First-principles data

Crystal; Space group; Case; measured; Theory; Computed E_g (direct) [eV]
scheelite-type lead tungsten oxide; I41/a, tetragonal; -; band gap = 3.9 eV (scheelite); HSE06; 4.415
HfSiO4 (hafnium(IV) silicate); I41/amd, tetragonal; under uniaxial strain of -0.75% in the [110] direction; -; BLYP; 5.695
Sr5B3O9F; Cm, monoclinic; in the Ca5B3O9F lattice; -; HSE06; 6.383
InGaS3; Cmc21, orthorhombic; under uniaxial strain of +1% in the [001] direction, other dimensions fixed; unstrained InGaS3 (P61): band gap = 2.73 eV (imaging spectroscopic ellipsometry); GLLB-SC; 3.225